We ran HLE16 on Sc4C3 (I-43d) and found that its calculated minimum direct band gap is 0.449 eV.
We ran ωB97X on Kr (Pm-3n) (at 1.5 GPa) and found that its calculated minimum direct band gap is 12.78 eV. Experiment gives Kr (Fm-3m) at ambient pressure a band gap of 11.6 eV (exciton series limit in absorption and reflection).
We ran hybrid DFT (HSE06) on CsLiHgSe2 (I-4m2) and found that its calculated minimum direct band gap is 1.759 eV.
When Ca8N2Bi2TeSe (Amm2) is calculated with r2SCAN0, the calculated minimum direct band gap is 2.726 eV.
We ran r2SCAN+D3(BJ)-ATM on In2BaTe4 (P4/nbm) and found that its calculated minimum direct band gap is 1.242 eV.
We ran hybrid DFT (HSE06) on In2Al3As3Bi2 (Imm2) and found that its calculated minimum direct band gap is 0.220 eV.
We ran r2SCAN+D3(BJ) on HfNI (P4/nmm) and found that its calculated minimum direct band gap is 2.646 eV.
We ran DFT (r2SCAN) on ScAgO2 (P63/mmc) (+0.5% biaxial strain in the (0001) plane) and found that its calculated minimum direct band gap is 3.122 eV.